{"compound": "L10 NiAu", "system": "(100)-layered antiferromagnetic order", "method": "PBE", "net magnetization [μ_B/atom]": 0.00}
{"compound": "TiTaNbMo3", "space_group": "Cmm2, orthorhombic", "method": "PBEsol", "mean atomic volume [A^3/atom]": 16.1}
{"compound": "Al3GaO6", "space_group": "Cm, monoclinic", "system": "-4.5% equibiaxial strain in (010), other strain components zero", "experimental value": "Al3GaO6 (alloy, R-3c): band gap = 7.88 eV (film, XPS energy-loss onset)", "method": "PBE+D3(BJ)", "calculated Eg (direct) [eV]": 4.857}
{"compound": "HfO2", "space_group": "Pca21, orthorhombic", "system": "biaxial ε∥ = -1.5%, (001) plane", "method": "PBEsol", "E(ε) − E(0) [meV per atom]": 8.149, "average in-plane stress (tensile positive) [GPa]": -7.848}
{"compound": "chalcopyrite CuInSe2", "system": "under uniaxial strain of -1% in the [001] direction", "method": "PBE", "remark": "doubtful", "uniaxial stress σ (positive in tension) [GPa]": -0.486}
{"compound": "GeBi2Te4", "system": "2D form", "method": "PET-OMat-S (machine-learned potential)", "lowest zone-centre optic mode frequency (negative when imaginary) [cm⁻¹]": 21.26}
{"compound": "W3Ge2Si4", "space_group": "I4/mmm, tetragonal", "system": "biaxial ε∥ = +2.25%, (001) plane", "method": "PBEsol", "cell length a [Å]": 3.312, "lattice constant c [Å]": 23.64, "density ρ [g/cc]": 10.37, "average nearest-neighbor distance ⟨dNN⟩ [Å]": 2.596, "minimum first-shell distance around Ge [Å]": 2.652, "longest Ge bond length in the first coordination shell [Å]": 2.717}
{"compound": "GeSi3", "space_group": "P3m1, trigonal", "system": "biaxial ε∥ = -2%, (10-10) plane", "method": "PBEsol0", "remark": "doubtful: the step to a band edge, which was taken from another method's bands, may not hold here", "calculated energy band gap [eV]": 1.28}
{"compound": "BaPbSn2O6", "space_group": "Pmm2, orthorhombic", "system": "biaxial ε∥ = -1%, (100) plane", "method": "PBE", "mean atomic volume [A^3/atom]": 14.3}
{"compound": "WZrS2Te2", "space_group": "P-6m2, hexagonal", "method": "r2SCAN+D3(BJ)", "formation energy [eV per atom]": -0.89}
{"compound": "BiSbSe3", "space_group": "R3m, rhombohedral", "system": "ordered, space group R3m, 50% unlike pairs", "method": "LDA", "remark": "doubtful: it includes the strain energy of another functional's geometry", "relative energy taking the R3m atomic ordering with 33% unlike-species pairs as zero [meV per atom]": -2.489}
{"compound": "Rb2MoO4", "space_group": "C2/m", "system": "+2.25% uniaxial strain along [100], other dimensions held", "method": "PBEsol", "remark": "doubtful", "conduction-band effective mass [m_e]": 1.86}
{"compound": "ZrTiP2Br2", "system": "sheet", "method": "PBE", "calculated energy band gap [eV]": 0.00}
{"compound": "PdNi3Ge2Si2", "space_group": "Pm, monoclinic", "system": "biaxial ε∥ = -1.5%, (010) plane", "method": "MACE-MPA-0 (machine-learned potential)", "mean atomic volume [A^3/atom]": 13.5}
{"compound": "ZrWSe2Te2", "space_group": "P3m1, trigonal", "method": "PBE+D3(BJ)", "mean atomic volume [A^3/atom]": 23.5}
{"compound": "Mg2CdZnO4", "space_group": "Pm, monoclinic", "system": "+1.6% equibiaxial strain in (001), other strain components zero", "method": "PBEsol+D3", "calculated Eg (direct) [eV]": 1.152}